Calculated properties

Task: estimate the r²SCAN+SOC result for orthorhombic HfZrCu<sub>6</sub> [No. 25].
Answer: density of states within about 0.4 eV of the Fermi level 0.464 states/eV per atom

Q: What does DD-r²SCANH give for As substituting for Se (site 3 of 3) in Cd5ZnS3Se3 [R3] (1 in 12)?
A: The calculated widest gap near the Fermi level is 0.938 eV, the net spin moment of the cell is 1 μB and the largest spin moment on one atom is 0.267 μB.

Task: estimate the PBEsol result for the neutral Cd vacancy in a sheet of CdI<sub>2</sub> (36-atom host supercell).
Answer: work function 6.33 eV

Task: estimate the MVS result for a sheet of SrHI [P4/nmm] (2 layers).
Answer: ionization potential 6.88 eV

Task: estimate the SevenNet-l3i5 (machine-learned potential) result for Fe-site Zn in monoclinic MnFePt<sub>2</sub>Ni<sub>4</sub> [No. 12] (substitution level 1/4).
Answer: substitution energy -0.43 eV

Task: estimate the SevenNet-0 (machine-learned potential) result for Ni-site Pt (4-fold site) in tetragonal AuNi<sub>5</sub>Te<sub>8</sub> [No. 119] (substitution level 1/10).
Answer: substitution energy -0.42 eV

Task: estimate the r²SCAN+SOC result for a (100)-oriented surface of tetragonal LaSnSe [No. 139] (8.4 Å thick layer).
Answer: density of states within about 0.2 eV of the Fermi level 0.507 states/eV per atom

Task: estimate the r²SCAN-L result for a neutral Si vacancy (site 8 of 11) in GeSi15 [Pmm2] (32-atom cell, Si-rich) (remark: doubtful: it includes the strain energy of another functional's geometry).
Answer: formation energy 3.79 eV

Q: What does r2SCAN give for a (100)-oriented surface of anti-Ruddlesden-Popper Na<sub>4</sub>OI<sub>2</sub> (4.6 Å thick layer)?
A: The electron affinity is 1.82 eV.

Q: What does PBEsol give for the (11-20) surface of CoCu3 [P-6m2] (6.2 Å film)?
A: The mean distance to the nearest neighbour is 2.399 Å, the distance between the film's outermost nuclei is 4.913 Å and the shortest distance between two atoms is 2.249 Å.

Q: What does MACE-MPA-0 (machine-learned potential) give for tetragonal IrPdGe [No. 129]?
A: The elastic constant C11 is 186.1 GPa, the elastic constant C12 is 127.5 GPa, the elastic constant C13 is 121.2 GPa, the elastic constant C33 is 220.1 GPa and the elastic constant C44 is -18.41 GPa.

Task: estimate the r2SCAN result for Mg-site Cd (12-fold site) in monoclinic Mg<sub>8</sub>YAg<sub>4</sub> [No. 12] (substitution level 1/16).
Answer: density of states within about 0.4 eV of the Fermi level 0.456 states/eV per atom

Task: estimate the r²SCAN+D3(BJ) result for ZrSiTe [P4/nmm].
Answer: calculated band gap 0.00 eV

Q: What does HSE06 give for a (001)-oriented surface of monoclinic PtSTe [No. 11] (13.4 Å thick layer)?
A: The density of states within about 0.2 eV of the Fermi level is 0.197 states/eV per atom.

Task: estimate the r2SCAN result for cubic ScNi [No. 221].
Answer: lattice constant a 3.147 Å, density 5.523 g/cm³, mean distance to the nearest neighbour 2.725 Å and shortest distance between two atoms 2.725 Å
In the lab, it shows a = 3.171 Å (polycrystal, X-ray diffraction).

Task: estimate the rev-vdW-DF2 result for the neutral Al vacancy (next to 2 As and 2 Sb) in triclinic In<sub>2</sub>Al<sub>2</sub>AsSb<sub>3</sub> [No. 1] (32 atoms per supercell, pure elements as reference) (remark: doubtful: it includes the strain energy of another functional's geometry).
Answer: formation energy 2.46 eV